Formula & Symmetry & System & Functional & Computed bandgap energy [eV] & experiment \\
\hline
Y2O2Se & I4/mmm & - & HSE06 & 2.96 & - \\
SnSSe & I41md, No. 109 & uniaxial strain ∥ [110]: +1% & WC & 0.62 & SnSSe (alloy, P-3m1): band gap = 1.59 eV (nanostructure, diffuse reflectance) \\